r2SCAN predicts that Bi2BrO4Tl [P4/mmm] has an average volume per atom of 17.5 Å³ per atom.

r2SCAN predicts that GeNa4O5 [P-1] has an average volume per atom of 13.6 Å³ per atom.

r2SCAN predicts that caesium magnesium phosphate [P2_1/c] has an average volume per atom of 17.1 Å³ per atom. In experiments on it, the volume is 16.86 Å³/atom (200 K, diffraction).

r2SCAN predicts that Ga2Se4Te [I4/m] has an average volume per atom of 26.9 Å³ per atom.

r2SCAN+U+rVV10 predicts that Cl6CoNiTl2 [P4/mmm] has an average volume per atom of 22.6 Å³ per atom.

r2SCAN predicts that Fe11Ga5Mn4 [I4/m] has an average volume per atom of 12.9 Å³ per atom.

r2SCAN+U+rVV10 gives caesium tetrachloroferrate(III) [C2/m] an average volume per atom of 26.0 Å³ per atom. Experiment gives CsFeCl4 (Pnma) a volume of 32.85 Å³/atom (diffraction).

r2SCAN+U+rVV10 gives manganese trihydroxide [P1] an average volume per atom of 8.2 Å³ per atom.

r2SCAN predicts that B3P5W [P6_3mc] (NM calculation) has an average volume per atom of 13.2 Å³ per atom.

r2SCAN+rVV10 predicts that S10Sc7U2 [Pm] has an average volume per atom of 19.1 Å³ per atom.

r2SCAN gives AsBiNa2O6 [R-3] an average volume per atom of 11.3 Å³ per atom.

r2SCAN predicts that Ca2In [Pnma] has an average volume per atom of 32.1 Å³ per atom. Measurements on Ca2In (Pnma) find a volume of 32.53 Å³/atom (diffraction).

PBE gives Ca3La2Pb3 [P6_3/mcm] an average volume per atom of 35.3 Å³ per atom.

PBE gives As2Ba2Mg [Cmc2_1] an average volume per atom of 33.0 Å³ per atom.

r2SCAN gives BaPt2Sb2 [C2/m] an average volume per atom of 24.4 Å³ per atom.

PBE predicts that CuP2 [P21/c] has an average volume per atom of 16.3 Å³ per atom. In experiments on CuP2 (P21/c), the volume is 16.14 Å³/atom (diffraction).